Task: estimate the HISS result for YLuPAsO8 (I-4m2).
Answer: computed minimum direct band gap 7.543 eV

Q: What does HSE06 give for HfSn3S8 (R-3m)?
A: The computed minimum direct band gap is 1.736 eV.

Q: What does HSE06 give for MgCu2GeTeSe3 (Cm)?
A: The computed minimum direct band gap is 1.123 eV.

Q: What does PBEsol+SOC give for In2Al2AsP3 (P3m1)?
A: The computed minimum direct band gap is 0.884 eV.

Q: What does HSE06 give for SnGeBi2S5 (R3m) (remark: doubtful: the gap is so narrow that the bands may be crossed or inverted)?
A: The computed minimum direct band gap is 0.285 eV.

Task: estimate the r2SCAN result for Cd4SSeTe2 (P-42m) (shear strain of +4.5% between the [001] and [100] directions).
Answer: computed minimum direct band gap 0.864 eV

Task: estimate the HSE06 result for BaSF6 (C2).
Answer: computed minimum direct band gap 6.191 eV

Task: estimate the CAM-B3LYP result for GeTiO4 (Cmmm).
Answer: computed minimum direct band gap 6.046 eV

Task: estimate the M06-HF result for ordered As2Se1.5Te1.5 (Cm).
Answer: computed minimum direct band gap 4.284 eV

Q: What does r2SCAN+D4 give for Sr4BiTe2Br (I4/mmm)?
A: The computed minimum direct band gap is 1.338 eV.

Q: What does HSE06 give for InTaO4 (I41/a)?
A: The computed minimum direct band gap is 4.379 eV.

Task: estimate the HSE06 result for ZrSn3S7Se (R3m).
Answer: computed minimum direct band gap 1.541 eV

Task: estimate the HSE06 result for GeTe2 (Fdd2) (-3% biaxial strain in the (001) plane).
Answer: computed minimum direct band gap 1.252 eV

Task: estimate the DD-r2SCANH result for ordered Hf0.5Zr0.5O2 (I-4m2) ((001) biaxial strain, ε∥ = +1.5%, ε⊥ = 0).
Answer: computed minimum direct band gap 6.770 eV

Task: estimate the HSE06 result for ScAgOSe (P4/nmm).
Answer: computed minimum direct band gap 1.998 eV

Q: What does DD-r2SCANH give for ordered Ga0.75Al0.25N (P3m1) ((0001) biaxial strain, ε = -1.2%)?
A: The computed minimum direct band gap is 4.216 eV.
When Ga0.75Al0.25N (alloy, P63mc) is measured, the band gap is 3.95 eV (film, 106 nm, 300 K, spectroscopic ellipsometry).

Task: estimate the DD-r2SCANH result for Ba3TiSn2O9 (P-3m1).
Answer: computed minimum direct band gap 5.451 eV

Q: What does DD-r2SCANH give for AgIn5S4Se4 (P-42m)?
A: The computed minimum direct band gap is 1.694 eV.

Task: estimate the M11 result for Mg3CdTe4 (P-43m) (at 2 GPa).
Answer: computed minimum direct band gap 7.179 eV
Experiment gives Mg3CdTe4 (alloy, F-43m) a band gap of 2.8 eV (film).

Task: estimate the r2SCAN+rVV10 result for AuAs3O8 (C2/m).
Answer: computed minimum direct band gap 1.231 eV

Q: What does mTASK give for InAl2P3 (I-4m2) (pressure: 6 GPa)?
A: The computed minimum direct band gap is 2.784 eV.

Task: estimate the SCAN0 result for zinc-blende CdS (F-43m) (+4.5% shear strain between [001] and [110]).
Answer: computed minimum direct band gap 2.882 eV
In the lab, unstrained CdS (zincblende, F-43m) shows a band gap of 2.4 eV (300 K, direct).

Q: What does HSE06 give for Ag3AuSe2 (R32) (in the Ag3AuS2 lattice)?
A: The computed minimum direct band gap is 2.138 eV.
Measurements on unstrained Ag3AuSe2 (I4132) find a band gap of 0.9 eV (powder, diffuse reflectance).

Task: estimate the rSCAN result for half-Heusler TiNiSi.
Answer: computed minimum direct band gap 1.553 eV